DFT results

HSEsol, of the electrons alone, at long wavelengths run on ZnMg3Te4 (#121) finished: optical anisotropy Δn = 0.001, refractive index n = 2.355
PBE0, of the electrons alone, at long wavelengths run on TiMgDy2O6 (#14) finished: optical anisotropy Δn = 0.046, refractive index n = 2.048
HSE06, of the electrons alone, at long wavelengths run on β-MgMoO4 (C2/m) finished: optical anisotropy Δn = 0.023, refractive index n = 1.742; vs measured: refractive index = 1.82 (powder, at 589 nm, least principal value, grain immersion in white light)
r²SCAN, of the electrons alone, at long wavelengths run on Ba3Ge2As4 (#14) finished: optical anisotropy Δn = 0.284, refractive index n = 3.199
r²SCAN, of the electrons alone, at long wavelengths run on zinc blende GeSi finished: optical anisotropy Δn = 0.000, refractive index n = 3.599
HSE06, of the electrons alone, at long wavelengths run on Ti12Na2O25 (#1) finished: optical anisotropy Δn = 0.213, refractive index n = 2.109
r²SCAN, of the electrons alone, at long wavelengths run on ZnMgO2 (#156) finished: optical anisotropy Δn = 0.009, refractive index n = 1.854
PBE0, of the electrons alone, at long wavelengths run on orthorhombic calcium titanium trioxide (#62) finished: optical anisotropy Δn = 0.006, refractive index n = 2.229; vs measured: size of the birefringence = 0.017 (perovskite, at 589 nm), refractive index = 2.35 (at 589 nm)
r²SCAN, of the electrons alone, at long wavelengths run on Ta2Ca3O8 (#88) finished: optical anisotropy Δn = 0.006, refractive index n = 1.969
r²SCANh, of the electrons alone, at long wavelengths run on Ga7InO12 (#2) finished: optical anisotropy Δn = 0.042, refractive index n = 1.907
r²SCAN, of the electrons alone, at long wavelengths run on AlGeTe3 (#148) finished: optical anisotropy Δn = 1.014, refractive index n = 3.249
HSE06, of the electrons alone, at long wavelengths run on wolframite-type indium orthotantalate finished: optical anisotropy Δn = 0.075, refractive index n = 2.058
r²SCANh, of the electrons alone, at long wavelengths run on Ta4Ag2O11 (#167) finished: optical anisotropy Δn = 0.079, refractive index n = 2.269
HSE06, on the structure from r²SCAN+U, of the electrons alone, at long wavelengths run on Mo2La3O10 (#1) finished: optical anisotropy Δn = 0.109, refractive index n = 2.099
r²SCANh, of the electrons alone, at long wavelengths run on ZrSb12O20 (#197) finished: optical anisotropy Δn = 0.000, refractive index n = 2.338
HSEsol, of the electrons alone, at long wavelengths run on ZnCd3S4 (#215) finished: optical anisotropy Δn = 0.000, refractive index n = 2.304
r²SCAN, of the electrons alone, at long wavelengths run on CdCu2SiSe2S2 (#5) finished: optical anisotropy Δn = 0.056, refractive index n = 2.747
r²SCANh, of the electrons alone, at long wavelengths run on BiGa2S4 (P4/nnc) finished: optical anisotropy Δn = 0.035, refractive index n = 2.476
HSE06, on the structure from r²SCAN+U, of the electrons alone, at long wavelengths run on V4FeLi3O12 (#5) finished: optical anisotropy Δn = 0.148, refractive index n = 2.075
r²SCANh, of the electrons alone, at long wavelengths run on ZnMgS2 (#33) finished: optical anisotropy Δn = 0.022, refractive index n = 2.080
r²SCAN, of the electrons alone, at long wavelengths run on Zn2SiO4 (zinc orthosilicate) (#122) finished: optical anisotropy Δn = 0.020, refractive index n = 1.794; vs measured: Zn2SiO4 (willemite, R-3): size of the birefringence = 0.03 (at 589 nm), refractive index = 1.691 (at 589 nm)
r²SCAN, of the electrons alone, at long wavelengths run on Ga3BN4 (#31) finished: optical anisotropy Δn = 0.030, refractive index n = 2.312
r²SCAN, of the electrons alone, at long wavelengths run on Sr4As2O (#139) finished: optical anisotropy Δn = 0.091, refractive index n = 2.591
r²SCANh, of the electrons alone, at long wavelengths run on Lu2Pt2O7 (Fd-3m) finished: optical anisotropy Δn = 0.000, refractive index n = 2.432